Calculated properties

compound; space group; case; experimental value; theory; remark; result
Sc4PtNi2Sn; R-3m; -; -; DFT-r2SCAN; -; "D_calc 7.092 g/cm^3; average nearest-neighbor distance ⟨dNN⟩ 2.768 angstrom; a 4.646 angstrom; cell parameter along the c axis 22.96 angstrom; average distance from the Sn site to its 14 nearest neighbors 3.033 angstrom"
MoF6; Pnma; +0.75% uniaxial strain along [001]; -; M05-2X; -; calculated minimum direct energy gap 9.641 eV
Fe3Co3Pt2; P4mm; -; -; MACE-MPA-0 (machine-learned potential); -; "G_VRH 67.39 GPa; isotropic Young's modulus in the Voigt–Reuss–Hill (VRH) scheme 181.6 GPa; elastic modulus C11 276.4 GPa; elastic modulus C12 132.5 GPa; elastic modulus C13 186.3 GPa; elastic modulus C33 225.4 GPa"
Rb3KCu2Sb2; Pm; -; -; DFT-PBEsol; -; ΔHf -0.27 eV atom⁻¹
LiPt4Ni2Pd2 intermetallic; Imm2, No. 44; -; -; DFT-PBEsol; -; ΔHf -0.10 eV atom⁻¹
YOI; R-3m, No. 166; -; -; PET-OMAD-S+D3(BJ) (machine-learned potential); -; "G_VRH 24.51 GPa; isotropic Young's modulus in the Voigt–Reuss–Hill (VRH) scheme 63.06 GPa; elastic modulus C11 118.4 GPa; elastic modulus C12 47.96 GPa; elastic modulus C13 18.62 GPa; elastic modulus C33 65.54 GPa"
TaMoRuCo4Rh; Amm2, No. 38; +1.5% axial strain in the [100] direction; -; DFT-r2SCAN; -; V/N 12.5 Å³ per atom
cadmium molybdenum tungsten oxide Cd2MoWO8; I-4, No. 82; -; -; DFT-PBEsol; doubtful; direction-averaged hole mass mh (harmonic mean) 2.555 m₀
C4HN5; P21/c, No. 14; under 6 GPa pressure; C4HN5 (P21/c): a = 6.016, b = 11.217, c = 7.562 Å (single crystal, 200 K, single-crystal X-ray diffraction, on the paper's own axes); r²SCAN+D3(BJ); -; "a 5.774 angstrom; b-axis lattice constant 9.425 angstrom; cell parameter along the c axis 7.278 angstrom; D_calc 1.997 g/cm^3; average nearest-neighbor distance ⟨dNN⟩ 1.193 angstrom; minimum first-shell distance around C 1.151 angstrom"
FeCo3Al2 intermetallic; P4/mmm, No. 123; +0.5% axial strain in the [001] direction; -; PBEsol+DMFT; -; "max. long-lived d moment (PM state) 2.522 Bohr magnetons; largest instantaneous d-electron local moment 2.748 Bohr magnetons"
hafnium zirconium selenide Hf5ZrSe3; R3, No. 146; -; -; DFT-PBEsol; -; "electronic density of states near the Fermi level (within about 0.2 eV) 0.318 states/eV per atom; G_VRH 50.60 GPa; isotropic Young's modulus in the Voigt–Reuss–Hill (VRH) scheme 133.6 GPa; elastic modulus C11 170.3 GPa; elastic modulus C12 89.50 GPa; elastic modulus C13 94.20 GPa"
Lu3PdNi2; P4/mmm; on the lattice of Sc3PdNi2; -; DFT-PBEsol; -; calculated band-gap energy 0.00 eV
zirconium tantalum germanide Zr2Ta2Ge3; C2/m, No. 12; -; -; PET-OMAD-S (machine-learned potential); -; ΔHf -0.46 eV atom⁻¹
palladium boride Pd2B; I4/mcm, No. 140; -; -; DFT-PBEsol; -; ΔHf -0.13 eV atom⁻¹
Rb3OsS4; I4/mmm; -; -; DFT-HSE06; -; largest local spin magnetic moment μ_spin 0.814 Bohr magnetons
tantalum niobium molybdenum phosphide Ta2Nb2MoP5; P-6m2, No. 187; -; -; DFT-PBEsol; -; calculated band-gap energy 0.00 eV